{"formula": "Ca₂LaYZn₂", "sg": "Pm", "xc": "r²SCAN", "calculated density [g/cc]": 4.106, "mean nearest-neighbor separation [Å]": 3.113, "mean separation ⟨d⟩ between lanthanum and its 4 closest neighbors [Å]": 3.124, "mean separation ⟨d⟩ between yttrium and its 4 closest neighbors [Å]": 3.080}
{"formula": "ordered Ge₀.₅Sn₀.₅O₂", "sg": "Cmmm", "xc": "GGA-PBEsol", "bulk modulus B0 [GPa]": 210}
{"formula": "ThSi2-type YSi₂", "sg": "I4₁/amd", "case": "+3% (110) biaxial strain", "xc": "r²SCAN", "electronic DOS in a window of about ±0.2 eV centered on the Fermi energy [states/eV per atom]": 0.388, "strain energy Es [meV per atom]": 17.56, "mean biaxial stress (tension positive) [GPa]": 4.687}
{"formula": "YAgCuIn", "sg": "F4̄3m", "xc": "PET-MAD-S 1.6 (machine-learned potential)", "ΔEf [eV atom⁻¹]": -0.36}
{"formula": "Cs₂SnH₆", "sg": "P3̄m1", "xc": "r²SCAN", "remark": "doubtful", "directional harmonic mean hole mass ⟨1/mh*⟩⁻¹ [m0]": 1.159}
{"formula": "Cd₄O₃S", "sg": "I4̄2m", "case": "at 12 GPa", "xc": "BEEF-vdW", "atomic volume [Å³/atom]": 15.4}
{"formula": "Sr₂Au", "sg": "Pnnm", "case": "-1.2% (010) biaxial strain", "xc": "r2SCAN+SOC", "electronic DOS in a window of about ±0.2 eV centered on the Fermi energy [states/eV per atom]": 0.598, "strain energy Es [meV per atom]": 1.161, "mean biaxial stress (tension positive) [GPa]": -0.388}
{"formula": "γ-InSe", "sg": "R3m", "case": "-3% uniaxial deformation along [11̄00]", "xc": "DFT-LDA", "remark": "without LO-TO splitting", "highest optical phonon frequency at Γ [cm^-1]": 231, "experimental value": "unstrained InSe (γ (3R), R3m): highest zone-centre phonon = 225 cm⁻¹ (single crystal, A1 nonpolar mode, Raman scattering)"}
{"formula": "Ti₄Ru", "sg": "R3̄m", "xc": "rev-vdW-DF2", "ΔEf [eV atom⁻¹]": -0.34}
{"formula": "InSbSe₃", "sg": "Cmc2₁", "case": "-1.5% uniaxial deformation along [100]", "xc": "DFT-LDA", "computed direct gap Eg,dir [eV]": 0.942, "experimental value": "unstrained InSbSe3 (Pnma): band gap = 0.92 eV (optical measurement)"}
{"formula": "MgZn4S3Se2", "sg": "R3m", "case": "+3.6% uniaxial strain along [1-100], other dimensions held", "xc": "r²SCAN", "computed electronic band gap [eV]": 1.94}
{"formula": "Ba₂RuInO₆", "sg": "Fm3̄m", "xc": "HSEsol", "remark": "not the ground state", "highest spin moment of any atom [Bohr magnetons]": 1.789, "Poisson's ratio νH in the Hill approximation": 0.270, "longitudinal sound velocity vl (polycrystalline) [km/s]": 6.365, "isotropic aggregate VS [km/s]": 3.571, "Debye temperature from elastic constants [K]": 498.8}
{"formula": "Al4NAs3", "sg": "Amm2", "case": "+1% biaxial strain in the (010) plane", "xc": "r²SCAN", "remark": "without LO-TO splitting", "highest optical phonon frequency at Γ [cm^-1]": 555}
{"formula": "Cd4Zn2SeS3Te2", "sg": "C2", "case": "-4.5% biaxial strain in the (001) plane", "xc": "HSE", "lattice parameter along the a axis [Å]": 5.723, "b lattice parameter [Å]": 17.22, "lattice constant c [Å]": 6.322, "calculated density [g/cc]": 5.389, "mean nearest-neighbor separation [Å]": 2.507, "shortest center-to-vertex distance in the Se coordination polyhedron [Å]": 2.491}
{"formula": "LuAu₄In", "sg": "Cmmm", "xc": "r2SCAN+SOC", "computed electronic band gap [eV]": 0.00}
{"formula": "SrIn₂SnO₆", "sg": "R3", "case": "lattice fixed to that of CaIn₂SnO₆", "xc": "v2-sregTM", "computed direct gap Eg,dir [eV]": 2.084}